Calculated properties

We ran rVV10 on fcc argon in Fm-3m ((111)-plane biaxial strain: +1.6%) and found that its electron effective mass is 0.54 m₀. In the lab, unstrained Ar (solid, Fm-3m) shows an electron mass of 0.5 m_e (from Wannier series of Xe impurity, impurity exciton spectra).

When C₄H₆N₄O₃Se₂ in P-1 ((100)-plane biaxial strain: -2.4%) is calculated with r2SCAN+D3(BJ)-ATM (remark: doubtful), the electron effective mass is 4.32 m₀.

We ran r2SCAN on C8H8O2S2 in P-1 and found that its electron effective mass is 3.82 m₀.

We ran r2SCAN on In6AlSb7 in R3m (remark: doubtful: the gap is so narrow that the bands may be inverted) and found that its electron effective mass is 0.02 m₀.

We ran HSE06 on Sr₅PbS₆ in P-31m and found that its electron effective mass is 1.00 m₀.

We ran r2SCAN+D3(BJ) on Ba2SnO4 in Fddd and found that its electron effective mass is 0.43 m₀.

We ran PBEsol on MgBe₂Zn₂S₅ in R3m ((10-10)-plane biaxial strain: -3%) and found that its electron effective mass is 0.43 m₀.

When Mg3Hg2ZnTe6 in Cm is calculated with PBEsol, the electron effective mass is 0.09 m₀.

When HfZr2GeS8 in C222 is calculated with MS1, the electron effective mass is 0.58 m₀.

When Mg2MnCdSeTe3 in Pm (on the lattice of Mg2CdHgSeTe3) is calculated with PBEsol, the electron effective mass is 0.13 m₀.

We ran HSE06 on 15R-zinc sulfide (ε_[0001] = -0.75%, uniaxial) and found that its electron effective mass is 0.20 m₀. In the lab, unstrained ZnS (phase not stated) shows an electron mass of 0.28 m_e (300 K).

When RuFeP₄ in P2/m ((001)-plane biaxial strain: -1%) is calculated with rMS-RPBEl, the electron effective mass is 1.05 m₀.

When Gd2CN2O2 in P-3m1 (+1.5% biaxial strain in the (0001) plane) is calculated with r2SCAN (remark: doubtful: the result may have an error that comes from the set-up or the analysis), the electron effective mass is 1.02 m₀.

We ran GLLB-SC on zinc-blende cadmium selenide (ε_[111] = +1.5%, uniaxial) and found that its electron effective mass is 0.09 m₀. When CdSe (F-43m) is measured, the electron mass is 0.119 m_e (film, doped, 10.5 nm, 4.2 K, cyclotron resonance).

We ran r2SCAN on Zn2SeS in Pmc21 and found that its electron effective mass is 0.16 m₀.

We ran mBEEF on BiSeO in I4/mmm and found that its electron effective mass is 0.34 m₀.

We ran r2SCAN on SrTaH₇ in P2₁/m (remark: doubtful) and found that its electron effective mass is 1.94 m₀.

We ran r2SCAN+rVV10 on C₂I₄O₂Pt₂ in C2/c (at 2 gigapascals) (remark: doubtful) and found that its electron effective mass is 1.26 m₀.

We ran r2SCAN+rVV10 on Al3PSeS2 in Cm and found that its electron effective mass is 0.43 m₀.

When Cs₂YbBrCl₃ in Cmme is calculated with mTASK (remark: doubtful), the electron effective mass is 0.63 m₀.

When CaMgPH in P6₃mc is calculated with LDA, the electron effective mass is 0.55 m₀.

We ran PBEsol on YNbO4 in P-4m2 (remark: doubtful) and found that its electron effective mass is 0.60 m₀.

When LaAuSeSO₈ in P3m1 is calculated with TM, the electron effective mass is 0.58 m₀.

We ran HSE12s on C9H6FNO3Se in P-1 and found that its electron effective mass is 3.05 m₀.